First-principles data

At the HSE06 level, monoclinic In2GaAlP3Sb [No. 8] shows a lattice constant a of 8.290 Å, a lattice constant b of 8.218 Å, a lattice constant c of 5.872 Å, a density of 4.492 g/cm³, a mean distance to the nearest neighbour of 2.474 Å and a β of the conventional cell of 90.06 °.
At the r2SCAN level, hexagonal TaRh2 [No. 194] shows a lattice constant a of 4.392 Å, a lattice constant c of 5.424 Å, a density of 14.18 g/cm³ and a mean distance to the nearest neighbour of 2.594 Å.
At the r2SCAN level, monoclinic KHS [No. 11] (under biaxial strain of +2.4% in the (001) plane) shows a lattice constant a of 4.459 Å, a lattice constant b of 5.046 Å, a lattice constant c of 6.542 Å, a density of 1.659 g/cm³, a mean distance to the nearest neighbour of 1.879 Å and a shortest distance from H to its first shell of neighbours of 1.345 Å. In experiments on KHS (P21/m), a = 4.306, b = 4.91, c = 6.538 Å (4 K, neutron powder diffraction, on the paper's own axes). In experiments on unstrained KHS (R-3m), the density is 1.68 g/cm³.
According to PBEsol, monoclinic Si3C [No. 12] (under biaxial strain of +1.5% in the (001) plane) has a lattice constant a of 12.93 Å, a lattice constant b of 3.381 Å, a lattice constant c of 6.009 Å, a density of 2.708 g/cm³, a mean distance to the nearest neighbour of 1.972 Å and a shortest distance from Si to its first shell of neighbours of 2.001 Å.
At the r2SCAN+rVV10 level, rhombohedral BaPb2I6 [No. 166] shows a lattice constant a of 4.735 Å, a lattice constant c of 62.81 Å, a density of 5.364 g/cm³ and a mean distance to the nearest neighbour of 3.307 Å.
According to PBEsol, Pd2CuZn [Cmmm] has a lattice constant a of 4.228 Å, a lattice constant b of 4.235 Å, a lattice constant c of 5.933 Å, a density of 10.68 g/cm³, a mean distance to the nearest neighbour of 2.582 Å and a mean distance from Cu to its 12 nearest neighbours of 2.715 Å.
At the PBEsol level, tetragonal GaB2N2P [No. 119] (under biaxial strain of -1.2% in the (001) plane) shows a lattice constant a of 2.940 Å, a lattice constant c of 13.03 Å, a density of 4.433 g/cm³, a mean distance to the nearest neighbour of 1.760 Å, a shortest distance from Ga to its first shell of neighbours of 1.915 Å and a longest distance from Ga to its first shell of neighbours of 1.915 Å.
According to r2SCAN, MgCN2 [R-3m] has a lattice constant a of 3.255 Å, a lattice constant c of 14.13 Å, a density of 2.472 g/cm³ and a mean distance to the nearest neighbour of 1.467 Å. Measurements on MgCN2 (R-3m) find a = 3.273, c = 14.128 Å (powder X-ray diffraction).
At the r2SCAN level, rhombohedral ZnGa4P4S [No. 160] shows a lattice constant a of 3.848 Å, a lattice constant c of 47.18 Å, a density of 4.120 g/cm³, a mean distance to the nearest neighbour of 2.337 Å, a shortest distance from S to its first shell of neighbours of 2.315 Å and a longest distance from S to its first shell of neighbours of 2.389 Å.
At the HSE06 level, rhombohedral CaCd2ZnSe4 [No. 160] shows a lattice constant a of 4.320 Å, a lattice constant c of 43.05 Å, a density of 4.628 g/cm³ and a mean distance to the nearest neighbour of 2.608 Å.
At the HSE06 level, tetragonal Cu2AlBSe4 [No. 82] (+3% uniaxial deformation along [001]) shows a lattice constant a of 5.406 Å, a lattice constant c of 10.71 Å, a density of 5.103 g/cm³, a mean distance to the nearest neighbour of 2.213 Å, a shortest distance from Al to its first shell of neighbours of 2.411 Å and a longest distance from Al to its first shell of neighbours of 2.411 Å.
According to r2SCAN, orthorhombic Mg2ZnCdPt2O8 [No. 44] (-0.5% uniaxial deformation along [010]) has a lattice constant a of 6.020 Å, a lattice constant b of 6.197 Å, a lattice constant c of 8.691 Å, a density of 7.628 g/cm³, a mean distance to the nearest neighbour of 2.009 Å and a shortest distance from Mg to its first shell of neighbours of 2.025 Å.